{"formula": "Cu₂Ga₂Ge (copper gallium germanide)", "sg": "P3̄m1", "xc": "DFT (PBEsol)", "volume [Å³/atom]": 15.4}
{"formula": "MoWO₄Cl₄", "sg": "Pm", "xc": "rVV10", "volume [Å³/atom]": 24.1}
{"formula": "La₄Cu₃Ge (lanthanum copper germanide)", "sg": "Pmm2", "xc": "optB88-vdW", "theoretical band gap [eV]": 0.00}
{"formula": "As₂Se₃", "sg": "P3̄m1", "case": "+1.6% biaxial strain in the (0001) plane", "xc": "rVV10", "remark": "without LO-TO splitting", "top optical phonon [cm-1]": 226}
{"formula": "LiO (lithium oxide)", "sg": "P6̄2m", "case": "at 6 GPa", "measured": "LiO (P63/mmc) at ambient pressure: optical gap = 3.0 eV (powder, 295 K, UV/Vis diffuse reflectance)", "xc": "HSE06 hybrid DFT", "theoretical smallest direct gap [eV]": 5.146}
{"formula": "Pd8SnGe", "sg": "C2/m", "xc": "HSE06 hybrid DFT", "volume [Å³/atom]": 16.6}
{"formula": "Li-Zr-Pt-Ga compound LiZrPtGa", "sg": "F4̄3m", "case": "+4.5% biaxial strain in the (001) plane, other dimensions held", "xc": "DFT (PBEsol)", "static permittivity": 29.7}
{"formula": "Pd₃Ge (palladium germanide)", "sg": "Pm3̄m", "case": "on the lattice of Pd3Sn", "xc": "DFT (PBEsol)", "density of states within about 0.2 eV of the Fermi level [states/eV per atom]": 0.352, "mean Fermi velocity [10⁵ m/s]": 2.115}
{"formula": "Na₂YScS₄ (sodium yttrium scandium sulfide)", "sg": "P2/m", "xc": "HSE06 hybrid DFT", "bulk modulus [GPa]": 52}
{"formula": "In₂Ga₃BP₆", "sg": "Pmm2", "case": "on the lattice of In2Ga3BAs6", "xc": "DFT (PBEsol)", "theoretical band gap [eV]": 0.36}
{"formula": "Sr-Zn compound SrZn₄", "sg": "I4/mmm", "xc": "HSE12", "volume [Å³/atom]": 20.3}
{"formula": "baddeleyite-type TaNO", "case": "+0.8% biaxial strain in the (010) plane", "measured": "unstrained TaNO (P21/c): band gap = 2.25 eV (powder, optical)", "xc": "HSE06 hybrid DFT", "theoretical band gap [eV]": 3.13}
{"formula": "Sr-Ca-Cu compound SrCaCu₂", "sg": "Fm3̄m", "xc": "PET-MAD-S 1.6 (machine-learned potential)", "longitudinal speed of sound in a polycrystal [km/s]": 3.713, "transverse speed of sound in a polycrystal [km/s]": 2.025, "elastic Debye temperature [K]": 232.4}
{"formula": "SrCuGe (strontium copper germanide)", "sg": "P6₃/mmc", "case": "+0.8% biaxial strain in the (11-20) plane", "xc": "r2SCAN meta-GGA", "strain normal to the (11-20) plane [%]": -0.602}
{"formula": "chalcopyrite AgGaS₂", "measured": "formation enthalpy = -302.8 kJ/mol (298 K, EMF)", "xc": "MS-B86bl", "remark": "doubtful: it includes the strain energy of another functional's geometry", "energy of formation [eV/atom]": -0.43}
{"formula": "InS (indium sulfide)", "sg": "Pnnm", "measured": "volume = 23.29 Å³/atom (diffraction)", "xc": "DFT (PBEsol)", "volume [Å³/atom]": 23.1}
{"formula": "Hg₄SiGe₃", "sg": "Pmm2", "xc": "DFT (PBEsol)", "energy of formation [eV/atom]": 0.20}
{"formula": "Al₂Se₅ (aluminum selenide)", "sg": "I4/m", "xc": "PET-MAD-S 1.6 (machine-learned potential)", "volume [Å³/atom]": 25.3}
{"formula": "ZrSn₂S₆ (zirconium tin sulfide)", "sg": "R3̄", "xc": "r2SCAN meta-GGA", "mean electron mass [m_e]": 0.52}
{"formula": "Hf-Zr-Au compound HfZrAu₂", "sg": "P4mm", "xc": "r2SCAN+SOC", "volume [Å³/atom]": 19.5}
{"formula": "Zr2N2Se", "sg": "P63/mmc", "case": "at 8 GPa", "xc": "DFT-LDA", "remark": "without LO-TO splitting", "top optical phonon [cm-1]": 658}
{"formula": "Rh-Cu-Ga compound RhCuGa₂", "sg": "I4̄m2", "xc": "HSE06 hybrid DFT", "theoretical band gap [eV]": 0.00}
{"formula": "BaAgF6", "sg": "R-3m", "xc": "r2SCAN meta-GGA", "lowest optical phonon at the zone centre (negative if imaginary) [cm⁻¹]": -141.8}
{"formula": "Ca6ZrSe8", "sg": "Fm-3m", "case": "at 4 GPa", "xc": "r2SCAN meta-GGA", "theoretical band gap [eV]": 1.87}
{"formula": "NbPdGe (niobium palladium germanide)", "sg": "P6₃/mmc", "xc": "SevenNet-0 (machine-learned potential)", "remark": "without LO-TO splitting", "top optical phonon [cm-1]": 200}
{"formula": "CsIrTe₂ (cesium iridium telluride)", "sg": "P3̄m1", "xc": "SevenNet-l3i5 (machine-learned potential)", "shear modulus (Hill average) [GPa]": 18.17, "Young's modulus (Hill average) [GPa]": 47.47, "elastic constant C11 [GPa]": 71.09, "elastic constant C12 [GPa]": 27.82, "elastic constant C13 [GPa]": 25.31, "elastic constant C33 [GPa]": 68.24}
{"formula": "NaSr₂LaTe₄ (sodium strontium lanthanum telluride)", "sg": "P2/m", "xc": "DFT (PBEsol)", "transverse speed of sound in a polycrystal [km/s]": 1.986, "elastic Debye temperature [K]": 201.8}
{"formula": "Ta3VC4", "sg": "Pm-3m", "xc": "BEEF-vdW", "energy of formation [eV/atom]": -0.56}
{"formula": "BaAu2HfSe3S", "sg": "P1", "xc": "DFT (PBEsol)", "bulk modulus [GPa]": 31}
{"formula": "KBaTi₂O₆ (potassium barium titanium oxide)", "sg": "Fm3̄m", "xc": "PET-OMat-S (machine-learned potential)", "lowest optical phonon at the zone centre (negative if imaginary) [cm⁻¹]": -183.6}
{"formula": "TiNiAg", "sg": "I4mm", "xc": "HSE06 hybrid DFT", "energy of formation [eV/atom]": -0.14}
{"formula": "w-AlN", "case": "-1% uniaxial strain along [0001]", "measured": "unstrained AlN (P63mc): volume = 10.43 Å³/atom (diffraction)", "xc": "MEAM (force field)", "volume [Å³/atom]": 10.4}